DFT results

1. In₆Se₇ (P2₁/m, no. 11), ε_[100] = +2%, uniaxial: PET-OMAD-S (machine-learned potential) volume 25 Å³ per atom [expt.: unstrained In6Se7 (P21): volume 25.55 Å³/atom (diffraction)]
2. ZrTi3O8 (Cmmm): PBEsol (remark: doubtful: it includes the strain energy of another functional's geometry) formation energy -3.2 eV per atom
3. TaW2Mo3 (Pm), -1.5% uniaxial strain along [100]: PBEsol density of states within about 0.2 eV of the Fermi level 0.452 states/eV per atom, energy relative to the unstrained cell 3.627 meV/atom, uniaxial stress, positive in tension -4.843 GPa
4. CuMnN₂Rb (P4̄m2, no. 115): PET-OMat-S (machine-learned potential) volume 17 Å³ per atom
5. O₆SSr₃, ultrathin sheet: PBEsol (remark: doubtful) hole mass (harmonic mean over directions) 1.427 m_e
6. potassium iodoplatinate (Fm3̄m, no. 225): PBEsol volume 38 Å³ per atom [expt.: K2PtI6 (P4/mnc): volume 37.90 Å³/atom (diffraction)]
7. W3MoSe7Te (Cm), +3.38% shear strain between [001] and [010]: rVV10 hole mass (harmonic mean over directions) 0.988 m_e, energy relative to the unstrained cell 5.004 meV/atom, shear stress 2.148 GPa
8. carobbiite (potassium fluoride), ε_[001] = +2%, uniaxial: revPBE+D3(BJ) volume 20 Å³ per atom [expt.: unstrained KF (Fm-3m): volume 19.11 Å³/atom (diffraction)]